zinc telluride, uniaxially strained by +1% along [111] / bond-order (force field) / average volume per atom: 27 Å^3/atom [lab value: unstrained ZnTe (F-43m): volume 28.22 Å³/atom (diffraction)]
graphite (carbon) (space group P6_3/mmc, #194), +1.2% (0001) biaxial strain / rev-vdW-DF2 / average volume per atom: 9 Å^3/atom [lab value: unstrained C (P63/mmc): volume 8.82 Å³/atom (diffraction)]
WSi (space group Pm-3m, #221) / PBE / average volume per atom: 14 Å^3/atom
HfNb2CN2 (space group P-3m1, #164) / PET-OMat-S (machine-learned potential) / average volume per atom: 11 Å^3/atom
chalcopyrite-type LiPN2, under 20 GPa pressure / r2SCAN / average volume per atom: 8 Å^3/atom [lab value: LiPN2 (I-42d) at ambient pressure: volume 9.31 Å³/atom (diffraction)]
B1 cesium bromide / PBEsol / average volume per atom: 46 Å^3/atom
wurtzite CdS (space group P63mc) / LDA / average volume per atom: 24 Å^3/atom [lab value: volume 25.12 Å³/atom (diffraction)]
germanium carbide (space group R-3m, #166), uniaxially strained by -1.2% along [0001] / GFN1-xTB (tight binding) / average volume per atom: 13 Å^3/atom
cesium silver antimony chloride double perovskite (space group Fm-3m, #225), +2.4% (111) biaxial strain / CHGNet 0.3.0 (machine-learned potential) / average volume per atom: 32 Å^3/atom [lab value: unstrained Cs2AgSbCl6 (Fm-3m): volume 30.32 Å³/atom (213 K, diffraction)]
defect chalcopyrite cadmium gallium selenide (space group I-4, #82) / PET-OMat-S (machine-learned potential) / average volume per atom: 27 Å^3/atom [lab value: volume 25.28 Å³/atom (diffraction)]
CaMgS2 (space group P4/mmm, #123) / PET-MAD-S 1.6 (machine-learned potential) / average volume per atom: 21 Å^3/atom
HfWNbC3 (space group P3m1, #156) / r2SCAN / average volume per atom: 11 Å^3/atom